Simulation summary

Crystal & Symmetry & Case & Theory & Remark & Result & measured \\
\hline
cubic Sc$_{2}$Ti$_{2}$O$_{7}$ & Fd-3m & - & MACE-MPA-0 (machine-learned potential) & - & E$_{f}$ -3.34 eV per atom & - \\
Sc2FeC2 & C2/m & - & AM05 & doubtful: it includes the strain energy of another functional's geometry & E$_{f}$ -0.41 eV per atom & - \\
NiPt & Amm2 & - & r²SCAN & - & density of states within about 0.2 eV of the Fermi energy 1.186 states/eV per atom; degree of spin polarisation around E$_{F}$ -73.72 %; largest single-site spin moment (m$_{max}$) 0.939 μ_B & Ni0.5Pt0.5 (alloy, Fm-3m): ordered moment 0.28 μB (for Ni, magnetic diffuse neutron scattering) \\
monoclinic SnHg$_{2}$Zn$_{3}$Te$_{6}$ & C2 & - & GGA-PBEsol & - & E$_{f}$ -0.15 eV per atom & - \\
Ga3AlP2As2 & Fmm2 & +1.5% biaxial strain in the (100) plane & GFN1-xTB (tight binding) & - & strain energy 4.049 meV/atom; mean biaxial stress (tension positive) 1.883 GPa & - \\
Sc2Pt6B & Fm-3m & - & SevenNet-0 (machine-learned potential) & - & isotropic shear modulus μ (Hill approximation) 18.73 GPa; polycrystalline Young's modulus (Hill) 54.69 GPa; elastic stiffness coefficient c$_{11}$ 294.7 GPa; elastic stiffness coefficient c$_{12}$ 194.2 GPa; elastic stiffness coefficient c$_{44}$ 8.26 GPa; ν$_{H}$ 0.460 & - \\
orthorhombic YZn$_{2}$AlGa & Pmm2 & - & GGA-PBEsol & - & density of states within about 0.4 eV of the Fermi energy 0.242 states/eV per atom; energy relative to the ordered Pma2 structure -2.262 meV/atom & - \\
Cd4Se3Te & Cm & -1.2% biaxial strain in the (100) plane & r²SCAN & - & hole effective mass m$_{h}$* harmonically averaged over directions 0.268 m_e; strain energy 2.506 meV/atom; mean biaxial stress (tension positive) -0.961 GPa & - \\